{"compound": "ScTiN2", "space_group": "Pmmn", "method": "PW91", "remark": "doubtful: it includes the strain energy of another functional's geometry", "ΔHf [eV/atom]": -2.2}
{"compound": "Hf2VCN2", "space_group": "P3m1", "method": "r2SCAN+rVV10", "DOS near EF (about ±0.2 eV) [states/eV per atom]": 0.376}
{"compound": "AlB2-type magnesium diboride", "method": "DFT (PBE)", "volume [Å³ per atom]": 10, "measured": "volume 9.68 Å³/atom (diffraction)"}
{"compound": "ordered In₀.₅Al₀.₅P", "space_group": "No. 156", "system": "ordering with P3m1 symmetry, 33% of pairs unlike", "method": "PBEsol+SOC", "remark": "doubtful: it includes the strain energy of another functional's geometry", "total energy with respect to the P3m1 configuration with 17% unlike-atom pairs [meV per atom]": -1.788}